Simulation summary

CaScPt2Zn (I-4m2) | r²SCAN | average volume per atom 20.1 Å³/atom
zirconium nickel phosphide ZrNiP (P63/mmc, No. 194) | r²SCAN | ρ(300 K) 32.1 μΩ-cm
pyrite-type SnO2 (Pa-3) | GGA-PBEsol | polycrystalline shear modulus in the Voigt-Reuss-Hill approximation 105.3 GPa | E_Hill 271.0 GPa | C11 343.8 GPa | C12 145.5 GPa | C44 109.7 GPa; vs observed: SnO2 (P42/mnm): shear modulus = 101.8 GPa (single crystal, average of measured elastic constants), Young's modulus = 263 GPa (298 K)
B2ClBr5 (Pm) | vdW-DF | polycrystalline shear modulus in the Voigt-Reuss-Hill approximation 3.33 GPa | E_Hill 8.56 GPa | Poisson's ratio from the Hill-averaged bulk and shear moduli 0.284
SiC (carborundum) (P3m1, No. 156), (11-20)-plane biaxial strain: +3%, cell clamped out of plane | BEEF-vdW | lowest q = 0 optical phonon frequency ν_opt (minus sign if imaginary) 163.1 cm⁻¹
Zr-Ir-Au-Zn compound Zr3IrAu2Zn3 (P-62m, No. 189) | r²SCAN+rVV10 | ΔEf -0.55 eV atom⁻¹
N3Cl (chlorine azide) (Cmc21, No. 36) | r²SCAN | calculated energy band gap 2.69 eV
scandium aluminum gallium oxide Sc4Al3GaO12 (P-1, No. 2) | SevenNet-0 (machine-learned potential) | average volume per atom 9.8 Å³/atom
Pb3SnS2Se2 (Cmmm, No. 65) | r²SCAN | lowest q = 0 optical phonon frequency ν_opt (minus sign if imaginary) -98.37 cm⁻¹
lithium zirconium selenide LiZrSe2 (P-3m1, No. 164), -0.75% strain applied along the [0001] axis | HSE | calculated energy band gap 0.00 eV
BaSiF6 (barium fluosilicate) (Fm-3m, No. 225) | TASK | calculated minimum vertical band gap 10.64 eV
tungsten vanadium carbide WVC2 (Pmm2, No. 25) | r²SCAN-L | ΔEf -0.17 eV atom⁻¹
Sr-Al-Zn-Ga compound SrAlZn2Ga (Imm2, No. 44) | r²SCAN+SOC | ΔEf -0.38 eV atom⁻¹
rubidium chromium fluoride Rb2CrF5 (P4/mmm, No. 123), +4.5% equibiaxial strain in (001) | DFT-LDA | net magnetization 0.00 μB per atom
Hf2Co (I4/mcm) | HSE | lowest q = 0 optical phonon frequency ν_opt (minus sign if imaginary) 73.94 cm⁻¹
In2Ga2S2TeSe (Pm, No. 6) | r²SCAN (remark: doubtful: it relaxed to a cell whose proportions differ from the given one's by over 8%) | hole effective mass (harmonic mean over directions) 0.663 m₀